Simulation summary

InAlB2Sb4 in I-42m, No. 121
functional: DFT (r2SCAN)
shear modulus (Hill average): 41.06 GPa
Young's modulus (Hill average): 102.2 GPa
elastic constant C11: 101.6 GPa
elastic constant C12: 47.33 GPa
elastic constant C13: 45.05 GPa
elastic constant C33: 126.3 GPa

Y2TaNbO8 in P2, No. 3
functional: SevenNet-l3i5 (machine-learned potential)
shear modulus (Hill average): 61.75 GPa
Young's modulus (Hill average): 160.5 GPa
Poisson's ratio (Hill average): 0.300
longitudinal speed of sound in a polycrystal: 5.839 km/s
transverse speed of sound in a polycrystal: 3.123 km/s
elastic Debye temperature: 445.5 K

Hg3ZnSe2Te2 in R3m, No. 160
functional: DFT (LDA)
shear modulus (Hill average): 17.93 GPa
Young's modulus (Hill average): 49.30 GPa
elastic constant C11: 95.45 GPa
elastic constant C12: 52.93 GPa
elastic constant C13: 48.38 GPa
elastic constant C33: 101.2 GPa

Co2Cu2Ni3 in Cm, No. 8
functional: SevenNet-l3i5 (machine-learned potential)
shear modulus (Hill average): 82.68 GPa
Young's modulus (Hill average): 220.9 GPa
Poisson's ratio (Hill average): 0.336
longitudinal speed of sound in a polycrystal: 6.070 km/s
transverse speed of sound in a polycrystal: 3.018 km/s
elastic Debye temperature: 453.3 K

PbMnWO6 in P312, No. 149, at the lattice parameters of BaMnWO6
functional: DFT-PBEsol
shear modulus (Hill average): 36.46 GPa
Young's modulus (Hill average): 94.60 GPa
elastic constant C11: 187.0 GPa
elastic constant C12: 79.72 GPa
elastic constant C13: 34.48 GPa
elastic constant C33: 91.84 GPa

La2Rh4FeSb3 in P-4m2, No. 115, at the lattice parameters of La2Rh4FeAs3
functional: PET-OMat-S (machine-learned potential)
shear modulus (Hill average): 50.89 GPa
Young's modulus (Hill average): 140.9 GPa
elastic constant C11: 253.0 GPa
elastic constant C12: 151.9 GPa
elastic constant C13: 191.8 GPa
elastic constant C33: 280.4 GPa

PdCuSn6 in R-3
functional: MACE-MPA-0 (machine-learned potential)
shear modulus (Hill average): 6.66 GPa
Young's modulus (Hill average): 19.15 GPa
elastic constant C11: 74.49 GPa
elastic constant C12: 58.24 GPa
elastic constant C13: 49.33 GPa
elastic constant C33: 46.53 GPa

Mn2Fe2Co3 in R3m, No. 160
functional: MEAM (force field)
shear modulus (Hill average): 61.58 GPa
Young's modulus (Hill average): 166.0 GPa
elastic constant C11: 275.0 GPa
elastic constant C12: 132.4 GPa
elastic constant C13: 129.8 GPa
elastic constant C33: 306.5 GPa

YMn2O6 in P-31m, No. 162
functional: PET-OMat-S (machine-learned potential)
shear modulus (Hill average): 58.82 GPa
Young's modulus (Hill average): 155.3 GPa
elastic constant C11: 241.2 GPa
elastic constant C12: 120.7 GPa
elastic constant C13: 106.2 GPa
elastic constant C33: 171.8 GPa

cassiterite (SnO2)
functional: SevenNet-0 (machine-learned potential)
shear modulus (Hill average): 77.36 GPa
Young's modulus (Hill average): 201.2 GPa
energy relative to the Pbca structure: -50.50 meV/atom
Poisson's ratio (Hill average): 0.300
longitudinal speed of sound in a polycrystal: 6.397 km/s
transverse speed of sound in a polycrystal: 3.418 km/s
observed: shear modulus = 98 GPa (polycrystal, 293 K), Young's modulus = 233 GPa, Poisson's ratio = 0.29 (single crystal, Voigt-Reuss-Hill average of ultrasonic elastic constants), longitudinal speed of sound = 7.046 km/s (single crystal, Voigt-Reuss-Hill average of ultrasonic elastic constants), transverse speed of sound = 3.4 km/s (cassiterite, mean value for mineral)

MgHg4Se2Te3 in I-4m2, No. 119
functional: SG4
remark: doubtful: differences from other cells or methods may come from unequal k-meshes, smearings or other settings
shear modulus (Hill average): 12.27 GPa
Young's modulus (Hill average): 33.63 GPa
elastic constant C44: 16.19 GPa

Sr2CuPAs in Cmc21
functional: SevenNet-0 (machine-learned potential)
shear modulus (Hill average): 19.63 GPa
Young's modulus (Hill average): 50.85 GPa
Poisson's ratio (Hill average): 0.295
longitudinal speed of sound in a polycrystal: 3.958 km/s
transverse speed of sound in a polycrystal: 2.133 km/s
elastic Debye temperature: 237.7 K

CrAl in Fd-3m, No. 227
functional: DFT-PBEsol
shear modulus (Hill average): 61.85 GPa
Young's modulus (Hill average): 162.0 GPa
largest spin moment on one atom: 1.314 μB
Poisson's ratio (Hill average): 0.309
longitudinal speed of sound in a polycrystal: 6.575 km/s

Cd3BeS3Se in P4/mmm, No. 123
functional: PET-MAD-S 1.6 (machine-learned potential)
shear modulus (Hill average): 39.31 GPa
Young's modulus (Hill average): 101.7 GPa
elastic constant C11: 127.1 GPa
elastic constant C12: 53.66 GPa
elastic constant C13: 58.22 GPa
elastic constant C33: 143.4 GPa

Ba2ZrO4 in I4/mmm, No. 139, at the lattice parameters of Ba2AlO4
functional: DFT (r2SCAN)
shear modulus (Hill average): 65.88 GPa
Young's modulus (Hill average): 179.8 GPa
elastic constant C11: 444.6 GPa
elastic constant C12: 136.9 GPa
elastic constant C13: 127.5 GPa

Sc3TaSn2 in P-3m1, No. 164
functional: PET-OMAD-S (machine-learned potential)
shear modulus (Hill average): 43.22 GPa
Young's modulus (Hill average): 111.9 GPa
elastic constant C11: 159.9 GPa
elastic constant C12: 84.76 GPa
elastic constant C13: 36.80 GPa
elastic constant C33: 180.2 GPa

TiZnCd2 in P4/mmm, No. 123
functional: HSE03
remark: doubtful: differences from other cells or methods may come from unequal k-meshes, smearings or other settings
shear modulus (Hill average): 20.52 GPa
Young's modulus (Hill average): 57.05 GPa
elastic constant C11: 98.58 GPa
elastic constant C12: 98.00 GPa
elastic constant C13: 65.93 GPa
elastic constant C33: 122.5 GPa

FeCo3Pd3 in Imm2
functional: EAM (force field)
shear modulus (Hill average): 53.14 GPa
Young's modulus (Hill average): 145.3 GPa
Poisson's ratio (Hill average): 0.367
longitudinal speed of sound in a polycrystal: 4.997 km/s
transverse speed of sound in a polycrystal: 2.293 km/s
elastic Debye temperature: 327.5 K

Pd2PtC2 in C2, No. 5
functional: PET-OMat-S (machine-learned potential)
shear modulus (Hill average): 43.63 GPa
Young's modulus (Hill average): 121.0 GPa
Poisson's ratio (Hill average): 0.386
longitudinal speed of sound in a polycrystal: 4.572 km/s
transverse speed of sound in a polycrystal: 1.967 km/s
elastic Debye temperature: 283.5 K

LaAuCu4 in F-43m, No. 216
functional: DFT-PBEsol
shear modulus (Hill average): 37.16 GPa
Young's modulus (Hill average): 101.3 GPa
elastic constant C11: 172.9 GPa
elastic constant C12: 98.18 GPa
elastic constant C44: 37.04 GPa
Poisson's ratio (Hill average): 0.363

Co2Ru2Ni3 in R3m, No. 160
functional: SevenNet-l3i5 (machine-learned potential)
shear modulus (Hill average): 79.61 GPa
Young's modulus (Hill average): 209.9 GPa
elastic constant C11: 333.6 GPa
elastic constant C12: 135.2 GPa
elastic constant C13: 111.7 GPa
elastic constant C33: 346.7 GPa

LiHg2GaTe4 in I-4, No. 82
functional: DFT (r2SCAN)
shear modulus (Hill average): 14.33 GPa
Young's modulus (Hill average): 37.76 GPa
elastic constant C11: 46.59 GPa
elastic constant C12: 29.22 GPa
elastic constant C13: 27.90 GPa

Cs2MgSi in Cmcm
functional: MACE-MPA-0 (machine-learned potential)
shear modulus (Hill average): 7.65 GPa
Young's modulus (Hill average): 19.38 GPa
Poisson's ratio (Hill average): 0.266
longitudinal speed of sound in a polycrystal: 2.786 km/s
transverse speed of sound in a polycrystal: 1.572 km/s
elastic Debye temperature: 149.0 K

Y2Ag2In3 in C2/m, No. 12
functional: PET-OMat-S (machine-learned potential)
shear modulus (Hill average): 25.51 GPa
Young's modulus (Hill average): 67.75 GPa
Poisson's ratio (Hill average): 0.328
longitudinal speed of sound in a polycrystal: 3.694 km/s
transverse speed of sound in a polycrystal: 1.869 km/s
elastic Debye temperature: 216.3 K